Benchmark for schafarzikite-type MnSb2O4

Lattice constant a
- calculated, PBE+U: 8.875 Å
- expt.: 8.702 Å (Pb3O4 type)
- expt.: 8.711 Å (300 K, neutron powder diffraction)
- expt.: 8.72 Å (Pb3O4 type)
- expt.: 8.703 Å (PbPb2O4 type)

Density
- calculated, r2SCAN+U: 5.22 g/cm³
- calculated, r²SCAN: 5.27 g/cm³
- expt.: 5.31 g/cm³ (Pb3O4 type, X-ray density)